First-principles data

When AuPd [Fd3̄m] is calculated with PBE, the density of states within about 0.4 eV of the Fermi energy is 0.652 states/eV per atom.
When Al₂InS₆Sc [Cm] is calculated with LDA, the volume per atom is 19.8 Å^3/atom.
We ran PBE on O₆Si₂Zr [C222] and found that its formation energy is -2.95 eV/atom.
We ran r2SCAN on Ni2Cu3Al3 [C2/m] (+3% biaxial strain in the (010) plane) and found that its volume per atom is 12.6 Å^3/atom.
When AgAu₂N [P4/mmm] (-0.5% (001) biaxial strain) is calculated with PBE (remark: doubtful: it includes the strain energy of another functional's geometry), the strain energy per atom is 6.201 meV per atom.
We ran PBE on a sheet of Bi₂InSbTe₆ (under an in-plane biaxial strain of +0.5%) and found that its average nearest-neighbor distance is 3.042 Å, its distance between the outermost atomic planes is 7.411 Å, its minimum distance from Sb to its nearest neighbors is 2.960 Å and its d_max from Sb to its first coordination shell is 3.251 Å.
When Al₂Ni [Immm] (-1.6% (001) biaxial strain) is calculated with PBE, the density of states within about 0.2 eV of the Fermi energy is 0.282 states/eV per atom, the mean Fermi speed is 7.498 10⁵ m/s, the strain energy per atom is 2.926 meV per atom and the mean in-plane stress σ_∥ (positive = tensile) is -1.679 GPa.
We ran LDA on 1T-platinum diselenide and found that its volume per atom is 19.2 Å^3/atom. In the lab, PtSe2 (P-3m1) shows a volume of 20.18 Å³/atom (diffraction).
We ran PBE0@PBE on ordered W₀.₇₅Mo₀.₂₅SSe [Cm] (+1.6% (100) biaxial strain, out-of-plane dimension fixed) and found that its calculated VBM–CBM gap is 1.93 eV.
We ran GW (G0W0@PBE) on ordered W₀.₅Mo₀.₅O₂ [P6̄m2] and found that its calculated VBM–CBM gap is 1.01 eV.
When chalcopyrite copper gallium telluride is calculated with PET-MAD-S 1.6 (machine-learned potential), the volume per atom is 27.4 Å^3/atom.
We ran PBEsol on γ-CuTi and found that its Fermi-level density of states is 0.603 states/eV per atom and its mean Fermi speed is 3.789 10⁵ m/s.